tetragonal K2PdBr2Cl4 (I4/mmm, #139)
functional: HSEsol
computed band gap: 1.74 eV

tetragonal SrEu2Ti2O7 (I4/mmm, #139)
functional: PBE
computed band gap: 0.00 eV

tetragonal KTlF4 (I41/a, #88)
functional: DD-r2SCANH with spin-orbit coupling
computed band gap: 7.06 eV

caesium silver bismuth chloride double perovskite
functional: r2SCANh
computed band gap: 2.85 eV
measured: band gap = 2.77 eV (double perovskite)

monoclinic S2Cl2·H2O (P21, #4)
functional: r2SCAN+D4
computed band gap: 2.85 eV

tetragonal Cs2OsO4Cl2 (P-4, #81)
functional: HSE06
computed band gap: 1.89 eV

orthorhombic CsCrOF2 (Cmcm, #63)
functional: r2SCAN+rVV10
computed band gap: 1.92 eV

rhombohedral silver antimony diselenide (AgSbSe2) (R-3m, #166)
functional: r2SCAN
computed band gap: 0.00 eV
measured: AgSbSe2 (Fm-3m): band gap = 0.58 eV (298 K)

Rb3Th2Cl9 (R-3c)
functional: r2SCAN+rVV10
computed band gap: 0.27 eV

BaPaTaO6 (P-6c2)
functional: HSE06
computed band gap: 5.28 eV

K2RuO4 (P-62m)
functional: HSE06
computed band gap: 2.50 eV

wurtzite lithium bromide
functional: HSE06
computed band gap: 6.16 eV
measured: LiBr (NaCl structure, Fm-3m): band gap = 7.95 eV

BaAlGeH (P3m1)
functional: DD-r2SCANH with spin-orbit coupling
computed band gap: 1.27 eV

monoclinic lanthanum magnesium titanate (La2MgTiO6) (P21/c, #14)
functional: r2SCANh
computed band gap: 4.64 eV

WTeO6 (R32)
functional: HSE06
computed band gap: 3.30 eV

cubic CrTc (Pm-3m, #221)
functional: r2SCAN
computed band gap: 0.00 eV

rhombohedral ZnHfTeO6 (R3, #146)
functional: r2SCANh
computed band gap: 4.63 eV

monoclinic (H3O)Cl·H2O (P21, #4)
functional: r2SCAN+rVV10
computed band gap: 5.75 eV

orthorhombic YBiThO6 (Imm2, #44)
functional: HSE06
computed band gap: 1.24 eV

tetragonal Li3N4 (I4/mmm, #139)
functional: r2SCAN
computed band gap: 0.00 eV

LaBiMn2O6 (R32)
functional: r2SCAN
computed band gap: 0.00 eV

orthorhombic Mg2AsN3 (Cmc21, #36)
functional: DD-RSH-CAM with spin-orbit coupling
computed band gap: 4.95 eV

RbBeSiF7 (P3m1)
functional: r2SCAN0
computed band gap: 10.17 eV

trigonal caesium bismuth bromide (Cs3Bi2Br9) (P-3m1, #164)
functional: DD-r2SCANH with spin-orbit coupling
computed band gap: 3.07 eV
measured: optical gap = 2.58 eV (layered vacancy-ordered triple perovskite, powder, 300 K, diffuse reflectance)